crystal & symmetry & system & theory & remark & result & measured \\
\hline
L12 VRh₃ & - & - & MACE-MPA-0 (machine-learned potential) & - & E_form -0.38 eV/atom & - \\
TaCo₂ & Fd3̄m & at the lattice parameters of HfCo₂ & GGA-PBE & doubtful: the average over energy may be far from the value at the Fermi level itself, and can even change the other way & density of states within about 0.2 eV of the Fermi energy 1.514 states/eV per atom; degree of spin polarisation around E_F -30.12 % & - \\
SrBaRhO₄ & I4mm & +2.4% equibiaxial strain in (001) & GGA-PBEsol & doubtful & net magnetization 0.10 μB/atom & - \\
zinc blende scandium mononitride & - & - & PBE0 & - & calculated band gap 4.39 eV & ScN (Fm-3m): band gap = 0.9 eV \\
LiI & Fm-3m & at 3 GPa & GW (G0W0 from PBE) & - & calculated E_g (direct) 6.502 eV & LiI (NaCl structure, Fm-3m) at ambient pressure: band gap = 6.1 eV \\
GaAl3N4 & P-43m & - & DFT-LDA & - & E_form -1.53 eV/atom & - \\
SnO2 & P3221 & - & DFT-LDA & - & mean atomic volume 14.7 A^3/atom & SnO2 (P42/mnm): volume = 11.91 Å³/atom (diffraction) \\
HfZrTiN₃ & I4mm & - & GGA-PBE & doubtful: it includes the strain energy of another functional's geometry & E_form -1.79 eV/atom & - \\
Si5C3 & Pm & at 12 GPa & vdW-DF2 & - & calculated band gap 0.00 eV & - \\
W₄S₅Se₃ & Pm & - & HSE06@PBE & - & calculated band gap 1.40 eV & - \\
Ta3Si5 & P4/mmm & - & DFT-LDA & - & density of states within about 0.2 eV of the Fermi energy 0.782 states/eV per atom & - \\
HfZrTi2Si8 & Amm2 & - & r2SCAN meta-GGA & - & maximum distance from Ti to its first-shell neighbors 2.784 Å & - \\
manganese diiodide & - & 2D form & GGA-PBE & - & net magnetization 1.67 μB/atom & - \\
Sn2GeSi3N8 & Pm & -1.2% uniaxial strain along [001] & HSE06@PBE & - & calculated band gap 3.15 eV & - \\
KH₂N & I4̄ & at a pressure of 2 GPa & optB88-vdW & doubtful: it relaxed to a cell whose proportions differ from the given one's by over 8% & mean atomic volume 15.7 A^3/atom & KH2N (P21/m) at ambient pressure: volume = 13.86 Å³/atom (diffraction) \\
ZrSi2CGe2 & Imm2 & - & GGA-PBE & - & E_form 0.10 eV/atom & - \\